DFT results

r2SCANh run on In2SeS (Pmn2_1, #31), m/n superlattice, m = 2, n = 2 finished: calculated E_g = 2.0 eV
HISS run on Ga2CoIr2FeMn2 (P-4m2, #115) finished: calculated E_g = 0.0 eV
HSE06 run on Zr3In (Pm-3n) finished: calculated E_g = 0.0 eV
PBEsol+D3(BJ) run on Cs3Ag2I (P4/mmm) finished: calculated E_g = 0.3 eV
r2SCAN+SOC run on Nb4TiHf (Amm2, #38), m/n superlattice, m = 1, n = 1 finished: calculated E_g = 0.0 eV
HSE06 run on PdCs2Sb2 (Cmcm, #63) finished: calculated E_g = 1.3 eV
HSE06 run on LaSrNO (R3m, #160) finished: calculated E_g = 2.7 eV
HSE06 run on TaPt3 (P-6m2) finished: calculated E_g = 0.0 eV
DD-RSH-CAM run on Bi2TaVO8 (P2/c), 2 + 2 superlattice finished: calculated E_g = 4.9 eV
WC run on Ti2PbBaS6 (P4/mmm, #123), m/n superlattice, m = 1, n = 1 finished: calculated E_g = 0.0 eV
MS1 run on Y3Ru2Zn (P4/mmm) finished: calculated E_g = 0.0 eV
HSE12 run on GaAlPt2Mg2 (P-6m2, #187), m/n superlattice, m = 1, n = 1 finished: calculated E_g = 0.0 eV
RS-DDH run on BiCsS2 (R3m, #160) finished: calculated E_g = 2.0 eV [measured: BiCsS2 (γ): band gap = 1.1 eV]
DD-r2SCANH run on Ca2SiGeO6 (R-3m, #166), m/n superlattice, m = 2, n = 2 finished: calculated E_g = 5.4 eV
HSE06 run on Al2Ag3Cu3 (Pmm2, #25), m/n superlattice, m = 1, n = 1 finished: calculated E_g = 0.0 eV
HSEsol run on GaAlCu2Te4 (I-4, #82), m/n superlattice, m = 1, n = 1 finished: calculated E_g = 1.6 eV [measured: GaAlCu2Te4 (alloy, I-42d): band gap = 1.65 eV (film, optical absorption)]
DD-RSH-CAM run on MgCaSrH6 (P3m1, #156), m/n superlattice, m = 1, n = 1 finished: calculated E_g = 3.9 eV
HISS run on 2H-tantalum(IV) sulfide (P6_3/mmc, #194) finished: calculated E_g = 0.0 eV
AM05 run on TiMg2GeO6 (C2/m, #12), m/n superlattice, m = 1, n = 1 finished: calculated E_g = 2.3 eV
PBEsol run on MgSrBa2S4 (P2/m, #10) finished: calculated E_g = 1.9 eV
r2SCAN run on CaLaCu2Si4 (Amm2) finished: calculated E_g = 0.0 eV
PBEsol+DMFT run on PtFe2Nb (P4/mmm, #123) finished: calculated E_g = 0.0 eV
rev-vdW-DF2 run on Zr4S4Se3Te (P3m1) finished: calculated E_g = 0.0 eV
r2SCAN run on AgLaPdPtAl2 (P2/m), 1 + 1 superlattice finished: calculated E_g = 0.0 eV
PBEsol+DMFT run on Pt2NiCo (Pmmm, #47), m/n superlattice, m = 2, n = 2 finished: calculated E_g = 0.0 eV
HSE06 run on GaInZn2Ag2 (Pm, #6) finished: calculated E_g = 0.0 eV
HSE03 run on NbS2H, sheet, two layers, parallel, S over H finished: calculated E_g = 2.6 eV
MS0 run on Mg4ZnSiAl4 (Pmma, #51), m/n superlattice, m = 2, n = 2 finished: calculated E_g = 0.0 eV
HISS+SOC run on CuAuS2F2 (P2/c), 2 + 2 superlattice finished: calculated E_g = 0.0 eV
r2SCAN run on CaF2 (calcium fluoride) (Fm-3m, #225) finished: calculated E_g = 8.0 eV [measured: band gap = 12.2 eV]
HSE06+D3 run on Po2Bi2S, 2D sheet, parallel-stacked bilayer, Po on top of Po finished: calculated E_g = 0.8 eV
r2SCAN+rVV10 run on wurtzite magnesia (P6_3mc, #186) finished: calculated E_g = 4.2 eV [measured: MgO (Fm-3m): band gap = 7.77 eV (reflectance)]